{"formula": "1T-rhodium ditelluride", "sg": "P3̄m1, #164", "xc": "derived from Eliashberg theory (on r²SCAN's linear response, with PBEsol's spin-orbit correction)", "thermodynamic critical field μ₀H_c(T = 0 K) [mT]": 29}
{"formula": "SrSiO3", "sg": "Pm-3m", "xc": "r2SCAN", "D_calc [g/cm^3]": 5.55, "E_hull (compound itself excluded from the hull) [meV atom⁻¹]": 284, "crystal binding energy relative to isolated atoms [eV atom⁻¹]": 5.96, "expt.": "SrSiO3 (hexagonal SrSiO3): density = 3.65 g/cm³ (single crystal)"}
{"formula": "ordered Mg₀.₇₅Zn₀.₂₅S", "sg": "P4̄3m, #215", "xc": "r²SCAN+rVV10", "net spin moment [μ_B/atom]": 0.00}
{"formula": "K3Ca(HPO4)(PO4)", "sg": "Cm", "xc": "BSE on r²SCAN", "oxygen K-edge XANES linear dichroic signal [Mb]": 1.63, "energy of the first O K-edge peak below the conduction band minimum (BSE) [eV]": 0.2}
{"formula": "BaSb", "sg": "P6̄2m, #189", "xc": "r2SCAN", "average volume per atom [A^3/atom]": 43.7}
{"formula": "CLu₃O₂", "sg": "C2/c, #15", "xc": "r2SCAN", "D_calc [g/cm^3]": 11.63, "E_hull (compound itself excluded from the hull) [meV atom⁻¹]": 8, "crystal binding energy relative to isolated atoms [eV atom⁻¹]": 6.74, "DOS at EF [per eV per atom]": 0.18}
{"formula": "As₂S₅Tl₄", "sg": "Cm, #8", "xc": "an optimally tuned hybrid with spin-orbit coupling", "theoretical VBM–CBM gap [eV]": 1.43}
{"formula": "Cl₂NbS₂", "sg": "C2/m, #12", "xc": "a photodiode's simulation (drift-diffusion, with HSE06's gap and AMSET on r²SCAN's bands)", "photodiode cut-off frequency [GHz]": 0.62, "product of 3 dB bandwidth and QE [GHz]": 0.62, "photodiode saturation current density [A/cm²]": 23.0, "quantum efficiency η at λ = 355 nm [%]": 100}
{"formula": "hafnium(IV) silicate", "sg": "I4₁/amd, #141", "xc": "PBEsol", "average volume per atom [A^3/atom]": 10.8, "expt.": "volume = 10.73 Å³/atom (diffraction)"}
{"formula": "barium superoxide", "sg": "C2/c, #15", "case": "(010) surface plane", "xc": "r2SCAN", "work function Φ [eV]": 4.61}
{"formula": "La2Au", "sg": "Pnma", "xc": "r²SCAN+D4", "ratio of the second-largest to the largest principal plasma energy": 0.98, "flat-surface solar absorptance [%]": 37}
{"formula": "C15 Bi₂K", "case": "(111) surface plane", "xc": "r²SCAN+rVV10", "E_surf [J m⁻²]": 0.39}
{"formula": "Cu₂MoO₅", "sg": "C2/m, #12", "xc": "HSE06", "theoretical minimum direct band gap [eV]": 3.23, "theoretical SOC-corrected band gap [eV]": 3.10}
{"formula": "FeSbTe", "sg": "P2₁/c, #14", "xc": "AMSET without the carriers' screening of phonons (r²SCAN's bands fitted to HSE06's, with spin-orbit coupling)", "μe (AMSET, 600 K) [cm² V⁻¹ s⁻¹]": 11, "maximum n-type power factor at 600 K (AMSET) [μW/(cm K²)]": 63.8, "S (AMSET, ne = 10¹⁹ cm⁻³, T = 600 K) [μV/K]": -587, "peak n-type ZT at 600 K with an assumed lattice thermal conductivity": 1.69, "electron mobility μe at 600 K along the second-highest-mobility axis (AMSET) [cm² V⁻¹ s⁻¹]": 11, "inverse electron lifetime due to polar phonons in the impurity-free crystal at 600 K [per ps]": 66.7}
{"formula": "IrSe₅Y₆", "sg": "C2/m, #12", "xc": "r2SCAN", "E_f [eV atom⁻¹]": -1.89}
{"formula": "AuBi₈Pt₃", "sg": "R3̄, #148", "xc": "r2SCAN", "net spin moment [μ_B/atom]": 0.00}